Simulation summary

DFT-PBE predicts that a free-standing 2D crystal of BiSbSe2Te (remark: doubtful) has an electron affinity of 4.83 eV.
DFT (LDA) predicts that B3P2As [I-4m2] (+1% [100] uniaxial strain) has a hole mass (harmonic mean over directions) of 0.270 m_e, an energy relative to the unstrained cell of 1.314 meV/atom and a uniaxial stress, positive in tension of 3.573 GPa.
PET-OMat-S (machine-learned potential) predicts that PbSiGe2 [R3m] has a formation energy of 0.24 eV/atom.
PW91 predicts that MnCu3 [Cmmm] (remark: not the ground state) has a net magnetic moment of 0.89 μB/atom.
DFT-PBE predicts that AgMgSb [P4/nmm] (lattice parameters set to KMgSb values) has a mean distance to the nearest neighbour of 2.896 Å and a mean distance from the Ag site to its 9 nearest neighbours of 3.153 Å.
DFT (LDA) predicts that ordered Sc0.5Al0.5N [R-3m] has a theoretical smallest direct gap of 2.455 eV.
DFT-PBEsol gives Ga2Al3As3Sb2 [R3m] (+2% (11-20) biaxial strain) a volume of 26.0 Å³/atom.
DFT-r2SCAN predicts that MgCdHg2Se4 [Pmm2] has a lattice constant a of 4.341 Å, a lattice constant b of 8.672 Å, a lattice constant c of 6.068 Å, a density of 6.206 g/cm³ and a mean distance to the nearest neighbour of 2.621 Å.
DFT-PBEsol predicts that Li2VNbO6 [P4/m] (lattice parameters set to Li2TaNbO6 values) (remark: doubtful) has a hole mass (harmonic mean over directions) of 1.827 m_e.
DFT (LDA) gives MnFeGa2F10 [C2/m] a largest spin moment on one atom of 4.650 μB.
DFT-PBE gives ordered Ga0.5Al0.5P [R3m] (+2% (11-20) biaxial strain) a lattice constant a of 3.942 Å, a lattice constant c of 77.78 Å, a density of 3.066 g/cm³, a mean distance to the nearest neighbour of 2.396 Å, a shortest distance from P to its first shell of neighbours of 2.393 Å and a longest distance from P to its first shell of neighbours of 2.427 Å.
PET-MAD-S 1.6 (machine-learned potential) predicts that Zn3Sb2S2Cl8 [C2/m] (remark: without LO-TO splitting) has a highest zone-center phonon frequency of 400 cm-1.
DFT (LDA) gives ordered Sn0.125Si0.875 [P21/m] (-1.6% [001] uniaxial strain) a lattice constant a of 6.855 Å, a lattice constant b of 3.870 Å, a lattice constant c of 12.86 Å, a density of 3.114 g/cm³, a mean distance to the nearest neighbour of 2.357 Å and a shortest distance from Sn to its first shell of neighbours of 2.477 Å.
revTPSS predicts that RuNi [Pm-3m] has a density of states within about 0.2 eV of the Fermi level of 1.153 states/eV per atom and a mean Fermi velocity of 4.258 10⁵ m/s.
DFT-PBE gives 3C-SiC [F-43m] (remark: doubtful: it includes the strain energy of another functional's geometry) an energy relative to the R3m structure of 0.32 meV/atom.
DFT (LDA) predicts that Zr2PtNiSi4 [Pm] has a mean distance from the Zr site to its first shell of neighbours of 2.908 Å.
DFT-PBEsol predicts that MnFe2Al [I4/mmm] has a lattice constant a of 3.974 Å, a lattice constant c of 5.610 Å, a density of 7.258 g/cm³ and a mean distance to the nearest neighbour of 2.432 Å.
PBE+D3(BJ) predicts that ordered GaTe0.5Se0.5 [P-3m1] (+2% (0001) biaxial strain) has a strain normal to the (0001) plane of -1.176 %.
DFT-PBE gives rutile MoO2 [P42/mnm] (+3.6% [001] uniaxial strain) a lattice constant a of 4.611 Å, a lattice constant c of 3.311 Å, a density of 6.036 g/cm³, a mean distance to the nearest neighbour of 2.003 Å, a shortest distance from Mo to its first shell of neighbours of 2.003 Å and a longest distance from Mo to its first shell of neighbours of 2.079 Å. Experimentally, unstrained MoO2 (P21/c) has a density of 6.534 g/cm³. Experimentally, unstrained MoO2 (P42/mnm) has a = 4.847, c = 2.814 Å (diffraction).
DFT (LDA) gives Ga4N3As [P3m1] a volume of 13.5 Å³/atom.
PBE+D3(BJ) gives V2Pt3SSe9 [P3m1] a volume of 19.8 Å³/atom.
DFT-HSE06 gives In2GaAs2P5 [R3m] a theoretical band gap of 0.00 eV.
DFT-PBEsol gives ordered Hf0.5Zr0.5O2 [P-4m2] (-2% (001) biaxial strain) a volume of 10.6 Å³/atom.
DFT-PBE predicts that Cd4Se3S [P-43m] has a volume of 28.8 Å³/atom.
GW (G0W0 from LDA) gives cubic BaTiO3 a theoretical smallest direct gap of 3.330 eV. Measurements on it find a band gap of 3.41 eV (thermal gap from high-temperature equilibrium conductivity (above 600 C), conductivity minimum vs PO2).
PBE+D3(BJ) predicts that ordered In0.5Ga0.5Te [P63mc] (remark: doubtful: the gap is so narrow that the bands may be crossed or inverted) has a theoretical band gap of 0.07 eV.
optB86b-vdW predicts that Ge2N2O [Cc] has a mean electron effective mass of 0.31 m_e.
DFT (LDA) gives Ga3Al2P3As2 [R3m] a volume of 20.8 Å³/atom.
DFT-HSE06 gives MnGeO3 ilmenite (-2.4% [0001] uniaxial strain) a theoretical smallest direct gap of 3.548 eV and a largest spin moment on one atom of 4.563 μB. Measurements on MnGeO3 (R-3) find an ordered moment of 4.6 μB (for Mn, at 4.2 K, by neutron diffraction, on a powder).
r²SCAN+D3(BJ) gives WReS2Se2 [P-6m2] a density of states within about 0.2 eV of the Fermi level of 0.374 states/eV per atom.
DFT-r2SCAN predicts that LaNbO4 [P-4m2] (lattice parameters set to YNbO4 values) has a mean electron effective mass of 0.79 m_e.
RPBE gives Ba2ZrRuO6 [Fm-3m] a formation energy of -2.37 eV/atom.